Within PBEsol, In₂O₃ [#115] (cell parameters taken from Gd₂O₃) (remark: without LO-TO splitting) is found to have a highest phonon wavenumber at q = 0 (without LO–TO splitting) of 538 cm^-1. Experiment gives unstrained In2O3 (cubic bixbyite, Ia-3) a highest zone-centre phonon of 628 cm⁻¹ (powder, 300 K, Raman scattering).